formula	space group	system	method	remark	maximum zone-center phonon frequency (no LO-TO splitting) [1/cm]	expt.
In$_{2}$Al$_{2}$PSb$_{3}$	R3m	-	PBEsol	without LO-TO splitting	404	-
alpha-cristobalite SiO2	P41212	-	PBEsol	without LO-TO splitting	1178	highest zone-centre phonon 1196 cm⁻¹ (powder, infrared spectroscopy)
FrInSe$_{2}$	R$\bar{3}$m	-	PET-MAD-S 1.6+D3(BJ) (machine-learned potential)	without LO-TO splitting	187	-
V$_{3}$C$_{2}$N	Immm	(001)-plane biaxial strain: +1%	r²SCAN	without LO-TO splitting	688	-
Ti$_{2}$AuB$_{2}$	Cmmm	-	r²SCAN	without LO-TO splitting	837	-
calcium metatantalate	P4/mmm	-	LDA	without LO-TO splitting	935	-
SrMg$_{2}$Lu	P4/mmm	-	PBEsol	without LO-TO splitting	198	-
Sr2MgCrO6	I4/m	-	PBEsol	without LO-TO splitting	772	-